Simulation summary

Formula; Symmetry; Case; Functional; Remark; Result; measured
NaCl-type hafnium carbide; -; pressure: 4 GPa; PET-MAD-S 1.6 (machine-learned potential); without LO-TO splitting; highest optical phonon frequency at Γ 427 cm⁻¹; -
NaHF2; I4/mcm; -; PET-OMAD-S (machine-learned potential); -; V/N 9.9 Å3/atom; NaHF2 (R-3m): volume 11.98 Å³/atom (diffraction)
HgZn2Se2Te; P3m1; -; DFT (PBEsol); -; K0 54 GPa; -
LaAuSn; P6_3mc; -; DFT (r2SCAN); -; "calculated density 9.537 g cm⁻³; mean distance to the closest neighbouring atom 2.940 Å; length of lattice vector a 4.760 Å; length of lattice vector c 8.067 Å; average distance from the Sn site to its 3 nearest neighbors 2.809 Å"; a = 4.738, c = 7.863 Å (LiGaGe-type hexagonal, single crystal, 296 K, single-crystal XRD)
Cu2RhAg; P3m1; -; DFT (PBEsol); -; "⟨ρλ⟩ (orientational average) 8.107 10⁻¹⁶ Ω m²; ρλ figure of merit for basal-plane transport 6.733 10⁻¹⁶ Ω m²; ρ0λ along c 13.70 10⁻¹⁶ Ω m²; Hill-averaged Poisson ratio 0.348; isotropic aggregate VP 4.941 km/s; aggregate shear-wave velocity VS 2.383 km/s"; -
Hf2Ge; I4/mcm; at 6 GPa; PW91; -; density of states N(E) averaged over approximately EF ± 0.2 eV 0.381 states/eV per atom; -
ordered Cs0.75Na0.25I; Pm-3m; -; MS2; -; computed Eg 3.73 eV; -
rock-salt CaS; Fm-3m; -1.5% biaxial strain in the (001) plane; DFT (PBEsol); doubtful; me* 0.39 m₀; -
NbSiC; P4/nmm; -; DFT (r2SCAN); -; ρ0λ along c 3.936 10⁻¹⁶ Ω m²; -
ordered Sn0.5Ge0.25Si0.25; P-4m2; -; DFT (r2SCAN); -; computed Eg 0.27 eV; -
AlB2-type molybdenum diboride; -; -; DFT (r2SCAN); -; "ρλ figure of merit for basal-plane transport 5.595 10⁻¹⁶ Ω m²; ρ0λ along c 4.595 10⁻¹⁶ Ω m²"; -
IrNi; P-3m1; -; DFT (PBEsol); -; "density of states N(E) averaged over approximately EF ± 0.2 eV 1.542 states/eV per atom; mean Fermi speed 2.749 10⁵ m/s; spin polarization near EF -3.60 %; max. atomic spin moment ms 0.046 μ_B"; -
maldonite (Au2Bi); -; pressure: 4 GPa; PET-OMAD-S (machine-learned potential); -; "isotropic aggregate VP 3.327 km/s; aggregate shear-wave velocity VS 1.364 km/s; Debye temperature ΘD from the average sound velocity 168.8 K"; Au2Bi (cubic Laves phase, Fd-3m) at ambient pressure: Debye temperature 153 K (single crystal, calorimetric, low-temperature heat capacity)
B3 beryllium telluride; -; -; DFT (PBEsol); -; "length of lattice vector a 5.607 Å; calculated density 5.147 g cm⁻³; mean distance to the closest neighbouring atom 2.428 Å; shortest Te–neighbor distance in the first coordination shell 2.428 Å; maximum first-shell Te–neighbour separation r_max 2.428 Å"; a = 5.626 Å (sphalerite, 298 K), density 5.09 g/cm³ (zincblende, calculated density)
YScGaN3; P3m1; -0.75% biaxial strain in the (0001) plane; DFT (PBEsol); -; "length of lattice vector a 3.207 Å; length of lattice vector c 7.716 Å; calculated density 5.936 g cm⁻³; mean distance to the closest neighbouring atom 2.228 Å; shortest Ga–neighbor distance in the first coordination shell 2.173 Å; maximum first-shell Ga–neighbour separation r_max 2.204 Å"; -
HfGeN2; P-6m2; -; DFT (PBE); -; formation energy per atom -0.33 eV atom⁻¹; -